Re2N (P63/mmc): calculated and measured properties

Lattice constant a
- calculated, r2SCAN: 2.838 Å
- calculated, PBE: 2.855 Å
- calculated, PBEsol: 2.831 Å
- expt.: 2.844 Å
- expt.: 2.83 Å (synchrotron powder X-ray diffraction)

Lattice constant c
- calculated, r2SCAN: 9.816 Å
- calculated, PBEsol: 9.802 Å
- calculated, PBE: 9.858 Å
- expt.: 9.796 Å
- expt.: 9.88 Å (synchrotron powder X-ray diffraction)

Bulk modulus
- calculated, PBEsol: 425 GPa
- calculated, LDA: 443 GPa
- calculated, r2SCAN: 420 GPa
- expt.: 401 GPa (powder, experimental bulk modulus from cited work)